First-principles data

Formula; Symmetry; System; Method; Remark; Result; experiment
2H-WSe2; #194; -; r²SCAN+D3(BJ); -; reciprocal of the direction-averaged inverse hole effective mass 0.812 m₀; WSe2 (1H monolayer, P63/mmc): hole mass 0.42 m_e (monolayer, doped, scanning SET compressibility)
ordered Sn0.25Ge0.75Te; #8; -; PET-OMat-S (machine-learned potential); -; formation enthalpy -0.15 eV/atom; -
TlLuPI; -; 2D sheet, bilayer, parallel stacking, Tl over I; vdW-DF-cx; doubtful; ionization energy 5.32 eV; -
ScInSTe2; -; 2D sheet; PBE+D3(BJ); doubtful; ionization energy 4.89 eV; -
NbMoSe4; Cm; -; r²SCAN+D3(BJ); -; cell volume per atom 21.0 Å^3/atom; -
ordered Mg0.5Zn0.5S0.5Se0.5; #6; (1+1) SL; PET-MAD-S 1.6 (machine-learned potential); -; cell volume per atom 22.8 Å^3/atom; -
FeMnS2O8; #12; (1+1) SL; MACE-MPA-0 (machine-learned potential); -; bulk modulus B 57 GPa; -
SnSb2Te4; -; 2D sheet; rVV10; -; "a-axis length 4.402 Å; average nearest-neighbour interatomic distance 3.111 Å; vertical distance between the top and bottom atoms 11.30 Å"; -